[LDA] orthorhombic ordered W₀.₄Mo₀.₆(0 1 0) surface (Fmmm, #69), 8.9-Å-thick slab (remark: doubtful: it includes the strain energy of another functional's geometry): γ_surf = 3.4 J/m2
[LDA] orthorhombic MoCo₂B₄(1 0 0) surface (Immm, #71), 7.6-Å-thick slab: N(E) within ~0.2 eV of E_F = 0.503 states/eV per atom
[PBEsol] monoclinic ordered Ga₀.₂₅Al₀.₇₅As₀.₇₅Sb₀.₂₅ (Cm, #8): computed VBM–CBM gap = 0.9 eV
[PBEsol] ordered W₀.₅Mo₀.₅Se₀.₅S₀.₅Te, 2D slab: electron effective mass = 0.54 m₀
[PBEsol] CdSnSb2 (P3m1): Debye temperature from elastic constants = 142.7 K
[PBE] trigonal InGaBAs₃ (P3m1, #156), neutral antisite In on the Ga sublattice (In_Ga), 24-atom supercell: N(E) within ~0.4 eV of E_F = 0.072 states/eV per atom
[PBEsol] rhombohedral ordered InP₀.₅Sb₀.₅(11-20) surface (R3m, #160), 8.9-Å-thick slab: computed smallest direct gap = 0.827 eV
[MACE-MPA-0+D3(BJ) (machine-learned potential)] monoclinic ordered Hf₀.₅Ti₀.₅O₂ (P2₁/m, #11) (remark: doubtful): V/N = 19 Å3/atom
[PBEsol] orthorhombic TiNb₂CN₂(0 1 0) surface (Imm2, #44), 8.7-Å-thick slab: average distance from each atom to its closest neighbor = 2.109 angstrom, vertical distance between the film's topmost and bottommost nuclei = 6.688 angstrom, shortest interatomic distance = 2.050 angstrom
[r²SCAN] orthorhombic Mo₂WO₉ (Cmmm, #65) (remark: doubtful: the gap is so narrow that the bands may be inverted): hole conductivity effective mass (directional harmonic mean) = 1.844 m₀
[LDA] wurtzite InP(10-10) surface, 7.1-Å-thick slab: E_vac − E_CBM = 4.2 eV; vs experiment: InP (zincblende, F-43m): electron affinity = 4.38 eV
[PET-OMat-S (machine-learned potential)] trigonal InAlNSb (P3m1, #156), neutral Sb vacancy (V_Sb), 36-atom cell, chemical potentials of the pure elements: ΔE_f = 0.5 eV
[r²SCAN] B1 ScS, Br substitutional on S (Br_S), 1 out of 16: ΔE_sub = 2.2 eV
[PBEsol] PbSe, slab model of the (001) surface, thickness ≈ 9 Å, Ge substituted for the outermost Pb: average distance from each atom to its closest neighbor = 2.800 angstrom, vertical distance between the top and bottom atoms = 5.858 angstrom, separation between a replacement atom and the closest atom in the rest of the thin film = 2.671 angstrom
[PBE] rhombohedral ordered InGa₀.₅Al₀.₅O₃ (R3, #146), Pb substitutional on Ga (Pb_Ga), 1 out of 4 (remark: doubtful): total spin moment m_s of the cell = 0.481 Bohr magnetons, max. atomic spin moment m_s = 0.118 Bohr magnetons
[rev-vdW-DF2] TiTaRu2 (P4/mmm), (110) surface, 4.3 Å film: computed VBM–CBM gap = 0.0 eV